DFT results

Formula	Symmetry	Functional	Mean atomic volume [A^3/atom]	observed
CaSrSi	P-62m	r²SCAN	30.4	CaSrSi (Pnma): volume 30.63 Å³/atom (diffraction)
Ti<sub>3</sub>NH<sub>4</sub>	R-3m	r²SCAN	7.7	-
In<sub>3</sub>AsSe<sub>2</sub>S	Cm	HSE06+D3	26.7	-
sodium bismuth titanate (NaBiTi<sub>2</sub>O<sub>6</sub>)	R3	HSE06	11.7	-
CoLaSiH	P4/nmm	r²SCAN	15.8	-
Hg<sub>2</sub>AsCl	Pmma	r2SCAN+rVV10	28.9	-
RuNbH<sub>6</sub>	Fm-3m	PBE	10.8	-
Y<sub>2</sub>AgNaS<sub>4</sub>	R-3m	r²SCAN	22.1	-
ThK<sub>2</sub>Sb<sub>2</sub>	P-3m1	r2SCAN+rVV10	37.1	-
InYSe<sub>2</sub>	R-3m	r²SCAN	28.6	-
double perovskite NaCs<sub>2</sub>SbCl<sub>6</sub>	-	r²SCAN	31.4	-
sodium disilicate (Na<sub>2</sub>Si<sub>2</sub>O<sub>5</sub>)	R32	r²SCAN	14.2	Na2Si2O5 (P21/c): volume 12.80 Å³/atom (diffraction)
HgCs<sub>3</sub>H<sub>4</sub>F	I4/mcm	r2SCAN+rVV10	22.7	-
AuNa<sub>2</sub>As	Cmcm	r²SCAN	22.6	-
MnNiLi<sub>3</sub>O<sub>5</sub>	P2/c	r2SCAN+U	8.3	-
CoNi4Ga6	P4/mmm	r²SCAN	12.7	-